[r2SCANh] PbRe2O8 (space group P-3m1): computed VBM–CBM gap = 5.10 eV
[DFT (PBE)] V2BO4 (space group F-43m): computed VBM–CBM gap = 0.00 eV
[DFT (PBE)] Li3Mn2GeP (space group P4mm): computed VBM–CBM gap = 0.00 eV
[DFT (r2SCAN)] V2PtN (space group P6_3/mmc): computed VBM–CBM gap = 0.00 eV
[DFT (r2SCAN)] Na3Mg2HgAs3 (space group P4/nmm): computed VBM–CBM gap = 0.00 eV
[DFT (r2SCAN)] Cs2HgSn (space group Cmcm): computed VBM–CBM gap = 0.57 eV
[DFT (r2SCAN)] beta-NaVO3 (space group Pnma): computed VBM–CBM gap = 3.35 eV [expt.: NaVO3 (C2/c): band gap 3.1 eV (powder, 295 K, diffuse reflectance)]
[an optimally tuned hybrid with spin-orbit coupling] Rb2Ba2Te3 (space group I2_13): computed VBM–CBM gap = 3.44 eV
[hybrid DFT (HSE06)] La4Ni3O9 (space group Immm): computed VBM–CBM gap = 1.24 eV
[G0W0 with spin-orbit coupling] SbAsTe2I2 (space group Cm): computed VBM–CBM gap = 1.11 eV
[DFT (r2SCAN)] MgTa2O6 (space group Cmmm): computed VBM–CBM gap = 3.10 eV [expt.: MgTa2O6 (P42/mnm): band gap 4.28 eV (absorption edge in optical transmission)]
[DFT (r2SCAN)] BaGe6 (space group R-3c): computed VBM–CBM gap = 0.00 eV